First-principles data

WN in P6_3/mmc, #194 / GGA-PBE / V/N 10.2 A^3/atom; vs measured: WN (P-6m2): volume 10.23 Å³/atom (diffraction)
double perovskite Ba2ZnWO6, uniaxially strained by -2.4% along [110] / PET-MAD-S 1.6+D3(BJ) (machine-learned potential) / V/N 13.1 A^3/atom; vs measured: unstrained Ba2ZnWO6 (Fm-3m): volume 13.37 Å³/atom (diffraction)
HfZrGe2S8 in P2 / MACE-MPA-0 (machine-learned potential) / V/N 28.1 A^3/atom
Hg2GeSe4 in I-4, #82, (100) in-plane biaxial strain of +1.5% / r²SCAN / V/N 27.6 A^3/atom; vs measured: unstrained Hg2GeSe4 (I-4): volume 25.93 Å³/atom (diffraction)
ZnGeSn2P4 in I-4, #82 / PET-MAD-S 1.6 (machine-learned potential) / V/N 23.3 A^3/atom
KHg in P-1, #2, (001) in-plane biaxial strain of +1.5% / MACE-MPA-0 (machine-learned potential) / V/N 40.6 A^3/atom; vs measured: unstrained KHg (P-1): volume 36.73 Å³/atom (diffraction)
In2GaP3 in Cm, #8, (001) in-plane biaxial strain of -0.5% / DFT-LDA / V/N 22.8 A^3/atom
LiScS2 in P3m1, #156, (0001) in-plane biaxial strain of +1% / PBE+D3(BJ) / V/N 20.5 A^3/atom
OsSnO in Pmn21, +2.4% biaxial strain in the (001) plane / MACE-MPA-0+D3(BJ) (machine-learned potential) / V/N 15.2 A^3/atom
K2PtC2 in P-3m1, #164 / r²SCAN / V/N 23.7 A^3/atom
GaY2BN4 in Pm, #6 / GGA-PBEsol / V/N 11.7 A^3/atom
TeMoO6 in P4/mmm, #123, at a pressure of 5 GPa / PET-OMat-S (machine-learned potential) / V/N 13.5 A^3/atom
Sn2GeSe3 in P-3m1, #164, (10-10) in-plane biaxial strain of +3% / GGA-PBE / V/N 27.3 A^3/atom
MnSnBi in Fmmm, #69 / GGA-PBE / V/N 22.7 A^3/atom
Na2SiO3 in Cmc2_1, #36 / PET-MAD-S 1.6 (machine-learned potential) / V/N 12.7 A^3/atom; vs measured: volume 12.58 Å³/atom (diffraction)
La3NbO7 in Cmcm, #63, (001) in-plane biaxial strain of -2.4% / GGA-PBEsol / V/N 14.2 A^3/atom; vs measured: unstrained La3NbO7 (Cmcm): volume 15.01 Å³/atom (diffraction)
Al3As2Sb in P3m1, #156 / GGA-PBEsol / V/N 24.9 A^3/atom
gamma-Si3N4 in Fd-3m, at 4 GPa / PBE+D4 / V/N 8.2 A^3/atom; vs measured: Si3N4 (P63/m) at ambient pressure: volume 10.42 Å³/atom (diffraction)
Ag9Sn5 in P3m1, #156 / vdW-DF-C09 / V/N 20.5 A^3/atom
Be in P6_3/mmc, #194 / GGA-PBE / V/N 7.9 A^3/atom; vs measured: volume 8.11 Å³/atom (diffraction)
ordered Sn0.5Si0.5O2 in C222_1, #20 / GGA-PBE / V/N 17.5 A^3/atom
K3Na11Co2O9 in P3, #143 / PBE+U / V/N 15.9 A^3/atom
beta-PtO2 / GGA-PBEsol / V/N 10.6 A^3/atom
GaAlO3 in I4/mcm / GGA-PBEsol / V/N 9.4 A^3/atom